First-principles data

At the LAK level, rock-salt scandium monosulphide (Fm-3m) shows a volume of 18.3 Å³ per atom. In experiments on it, the volume is 17.23 Å³/atom (diffraction).

At the DFT-PBEsol level, tungsten digermanide (I4/mmm) (+1.5% uniaxial strain along [100]) shows a density of states within about 0.2 eV of the Fermi level of 0.281 states/eV per atom, a mean Fermi velocity of 4.559 10⁵ m/s, an energy relative to the unstrained cell of 2.880 meV/atom and a uniaxial stress, positive in tension of 4.154 GPa.